{"formula": "Mg(0001)/Nd(0001)", "xc": "r2SCAN+rVV10", "work of separation [J/m²]": 1.68, "shortest distance across [Å]": 3.24, "contact potential [eV]": 0.518}
{"formula": "cubic strontium disilicide", "xc": "r2SCAN", "volume [Å³ per atom]": 23, "experiment": "volume = 23.26 Å³/atom (diffraction)"}
{"formula": "Ag₄Cd₃Sn", "sg": "Pmma, #51", "xc": "r2SCAN", "formation energy [eV per atom]": 0.0}
{"formula": "CuBe₂GaS₄", "sg": "I4̄, #82", "case": "(110) facet", "xc": "r2SCAN", "adsorption energy of H2O by the try's functional [eV]": -1.47}
{"formula": "PtCoO₂(011̄2)/SrTiO₃(110)", "xc": "r2SCAN+rVV10", "remark": "this method failed a lab check: work of separation", "work of separation [J/m²]": 0.898}
{"formula": "Fm-3m Cu(111) on P21/m HfSe3(001)", "xc": "r2SCAN+rVV10", "shortest distance across [Å]": 2.51, "interface dipole [eV]": 0.00568}
{"formula": "MgTe(112̄0) covered by Si₃Ge(110) [diamond structure (100)]", "xc": "r2SCAN+rVV10 with HSE06 band edges", "valence offset (film less substrate) [eV]": 0.776, "conduction offset (film less substrate) [eV]": -1.51}
{"formula": "LaN(100)/MgSe(100)", "xc": "r2SCAN+rVV10", "work of separation [J/m²]": 1.17, "shortest distance across [Å]": 2.39, "interface dipole [eV]": -2.53}
{"formula": "Hf2Ti", "sg": "P63/mmc", "xc": "r2SCAN", "magnetic moment [μB per atom]": 0.0}
{"formula": "Ti/GaSb(001)", "xc": "r2SCAN", "interface energy [J/m²]": -0.103}
{"formula": "HfNi₂Al₅", "sg": "I4/mmm, #139", "xc": "r2SCAN", "shear modulus [GPa]": 95, "Young's modulus [GPa]": 230}
{"formula": "I-42m Cu2CdSnTe4(001) on I-42m Cu2CdGeTe4(001)", "xc": "r2SCAN+rVV10", "work of separation [J/m²]": 0.868, "shortest distance across [Å]": 2.56, "interface dipole [eV]": 0.0118}
{"formula": "YZn(110)/HoNiSb(110)", "xc": "r2SCAN+rVV10", "shortest distance across [Å]": 2.49, "interface dipole [eV]": 0.106}
{"formula": "WSSe monolayer (S side down) in contact with TaC(100)", "xc": "r2SCAN+rVV10 with HSE06 band edges", "remark": "this method failed a lab check: a barrier's change between two contacts, against spectra", "electron barrier [eV]": 0.185, "hole barrier [eV]": 1.74}
{"formula": "Pd₃Sn(100)/tetragonal BaTiO₃(100) Schottky contact", "xc": "r2SCAN+rVV10 with HSE06 band edges", "remark": "this method failed a lab check: a barrier's change between two metals on one substrate", "electron barrier [eV]": 0.596, "hole barrier [eV]": 2.69}
{"formula": "BeSiN₂(010) covered by GaPO₄(101̄2)", "xc": "r2SCAN+rVV10 with HSE06 band edges", "valence offset (film less substrate) [eV]": -1.59, "conduction offset (film less substrate) [eV]": -1.37}